DFT results

Task: estimate the GGA-PBEsol result for Ga incorporated on the Ge sublattice in Sr2Ni2SiGe (Pmm2, #25) (1 out of 4).
Answer: lattice constant a 4.012 Å, lattice constant b 4.605 Å, lattice constant c 6.935 Å, mean distance from the doped site to its 3 nearest neighbours 2.390 Å and change in volume per atom 0.253 %

Task: estimate the r2SCAN+D3(BJ) result for a freestanding sheet of orthorhombic Bi2Se3 (1-layer slab).
Answer: electron affinity 4.31 eV

Task: estimate the r²SCAN result for a freestanding sheet of MoWS2Te2.
Answer: calculated band gap 1.14 eV

Task: estimate the GGA-PBE result for the (100) surface plane of CoB (Pnma, #62) (7.7-Å-thick slab).
Answer: surface energy 3.03 J/m²

Task: estimate the GGA-PBE result for a neutral Al-on-Ta antisite in TiTaAl6 (P4/mmm, #123) (supercell size: 32 atoms, reference: pure elements).
Answer: formation energy 1.90 eV

Task: estimate the RPBE+U result for the (10-10) surface plane of Zn3SSe2 (P63mc, #186) (6.9-Å-thick slab).
Answer: ionization energy 5.83 eV

When FeB (Pnma) is measured, the ordered moment is 1.1 μB (for Fe, 4 K, magnetisation).
Q: What does GGA-PBEsol give for FeB (Cmcm, #63)?
A: The density of states within about 0.2 eV of the Fermi level is 0.786 states/eV per atom, the mean Fermi velocity is 2.610 10⁵ m/s, the spin polarisation near the Fermi level is -50.45 % and the largest spin moment on one atom is 1.211 μB.

Experimentally, bulk HfSe2 (1T, P-3m1) has a smallest direct gap of 2.02 eV (reflectivity).
Task: estimate the r2SCAN+D3(BJ) result for a sheet of 1T-HfSe2 (P-3m1) (1 layer).
Answer: calculated smallest direct gap 1.823 eV

Task: estimate the GGA-PBE result for the (001) surface of ScZr2C3 (I4/mmm) (6.9 Å film).
Answer: work function 4.57 eV

Q: What does r2SCAN+SOC give for the (101) surface of RbAu4In2 (I4/mcm) (15.1 Å film) (remark: doubtful: it includes the strain energy of another functional's geometry)?
A: The surface energy is 0.62 J/m².

Q: What does GGA-PBEsol give for Al incorporated on the Ni sublattice in LuNi2B2C (I4/mmm, #139) (x_Al = 10%)?
A: The density of states within about 0.4 eV of the Fermi level is 0.421 states/eV per atom.

Task: estimate the GGA-PBE result for a neutral Cu interstitial in SrCeO3 (P3m1) (under -1.5% of biaxial strain in the (0001) plane (on the ordered crystal's own axes), 45-atom cell, from the pure elements).
Answer: formation energy 2.42 eV

Task: estimate the rigid-ion Morse (force field) result for Ba2SrSn3O9 (P-3m1, #164).
Answer: elastic constant C44 89.81 GPa and highest zone-centre vibration of the computed cell 808.4 cm⁻¹

Q: What does SevenNet-l3i5 (machine-learned potential) give for Zr3CuAu3Pb2 (P-62m) (remark: doubtful: it relaxed to a cell whose proportions differ from the given one's by over 8%)?
A: The formation energy is -0.20 eV per atom.

Task: estimate the PET-OMAD-S (machine-learned potential) result for AuAg3 (P63/mmc).
Answer: formation energy -0.03 eV per atom

Measurements on GaAs (F-43m) find a volume of 22.59 Å³/atom (diffraction).
Q: What does LDA give for rock-salt GaAs (Fm-3m)?
A: The volume is 18.7 Å³ per atom.